First-principles data

formula & symmetry & case & theory & remark & result & lab value \\
\hline
AgCuF$_{2}$ & P4/mmm, no. 123 & - & optB88-vdW & - & mean Fermi velocity 1.723 10⁵ m/s & - \\
WGe2SiO8 & P3 & - & LAK & doubtful: it includes the strain energy of another functional's geometry & energy of formation -2.1 eV per atom & - \\
TaNbO5 & Pmm2 & -1% biaxial strain in the (001) plane & GGA-PBE & - & lattice constant a 3.811 Å; lattice constant b 7.318 Å; lattice constant c 6.291 Å; density 6.698 g/cm³; mean distance to the nearest neighbour 1.923 Å; shortest distance from O to its first shell of neighbours 1.883 Å & - \\
NaGaSi$_{2}$O$_{6}$ clinopyroxene & - & +0.75% axial strain in the [100] direction & HSE06@PBE & - & computed band gap 5.9 eV & - \\
ZrSi$_{3}$O$_{8}$ & Fmm2, no. 42 & - & GGA-PBEsol & - & lattice constant a 5.464 Å; lattice constant b 12.97 Å; lattice constant c 13.97 Å; density 2.036 g/cm³; mean distance to the nearest neighbour 1.645 Å & - \\
Mn$_{2}$HgTe$_{3}$ & I-4m2, no. 119 & in the ferromagnetic phase & r²SCAN & - & net moment 1.7 μB per atom & - \\
silver chromium dioxide & C2/m, no. 12 & fixed NaCrO$_{2}$ cell & RPBE & doubtful & mean electron mass 0.43 electron masses & - \\
Cs$_{2}$K$_{3}$LiO$_{2}$Te & P-4m2, no. 115 & - & r²SCAN & - & energy of formation -1.3 eV per atom & - \\
CdSiSe$_{2}$ & P-6m2, no. 187 & - & DFT-LDA & - & volume 25 Å³ per atom & - \\
barium titanium oxide & Amm2, no. 38 & - & GGA-PBEsol & - & lattice constant a 3.954 Å; lattice constant b 5.655 Å; lattice constant c 5.673 Å; density 6.106 g/cm³; mean distance to the nearest neighbour 2.072 Å; shortest distance from Ba to its first shell of neighbours 2.753 Å & a = 3.981, b = 5.671, c = 5.69 Å (diffraction, on the paper's own axes); BaTiO3 (P4mm): density 6.017 g/cm³ (theoretical (fully dense) density) \\
2H-barium cobaltate & - & (0001) plane strained biaxially by -1% & PET-OMat-S (machine-learned potential) & - & energy relative to the unstrained cell 1.660 meV/atom; mean in-plane stress, positive in tension -2.012 GPa & - \\
Fe3TlS3 & P63/m & - & PET-OMat-S (machine-learned potential) & - & shear modulus (Hill average) 8.88 GPa; Young's modulus (Hill average) 21.04 GPa; elastic constant C11 19.00 GPa; elastic constant C12 12.28 GPa; elastic constant C13 -6.71 GPa; elastic constant C33 69.34 GPa & - \\
KCuH3 & I4/mcm & - & r²SCAN & - & lowest optical phonon at the zone centre (negative if imaginary) -373.0 cm⁻¹ & - \\
ZrTi$_{3}$O$_{8}$ & Cm, no. 8 & (100) plane strained biaxially by +1.6% & PET-OMat-S (machine-learned potential) & - & energy relative to the unstrained cell 4.747 meV/atom; mean in-plane stress, positive in tension 3.574 GPa & - \\
MnBr2 & C2/m & - & DFT-LDA & - & largest spin moment on one atom 4.738 μB & MnBr2 (CdI2 type, P-3m1): ordered moment 5 μB (for Mn) \\
CdMn$_{2}$SiO$_{6}$ & P-3m1, no. 164 & - & PET-OMat-S (machine-learned potential) & not the ground state & volume 11 Å³ per atom & - \\
layered lithium niobite & - & (0001) plane strained biaxially by +2% & r²SCAN & - & hole mass (harmonic mean over directions) 0.608 m_e; energy relative to the unstrained cell 12.57 meV/atom; mean in-plane stress, positive in tension 10.57 GPa & - \\
Hf4SSe5Te2 & P3m1 & on the lattice of Pt4SSe5Te2 & PBE+D3(BJ) & - & density of states within about 0.4 eV of the Fermi level 0.251 states/eV per atom & - \\
Li$_{4}$GeCS$_{6}$ & Cm, no. 8 & - & HSE06@PBE & - & computed smallest direct gap 2.258 eV & - \\
MoSTe & R3m & +2.4% biaxial strain in the (0001) plane & SevenNet-0+D3(BJ) (machine-learned potential) & - & lowest optical phonon at the zone centre (negative if imaginary) 108.9 cm⁻¹ & - \\
In2GaP3 & P3m1 & - & PET-OMAD-S (machine-learned potential) & - & volume 24 Å³ per atom & - \\
MoTi$_{2}$Al$_{6}$ & C222, no. 21 & - & WC & - & computed band gap 0.0 eV & - \\
Zn2SSe & R3m & - & GGA-PBEsol & - & volume 21 Å³ per atom & - \\
WS2 & - & sheet, +4.8% biaxial strain in its plane & GGA-PBE & - & electron affinity 4.6 eV & - \\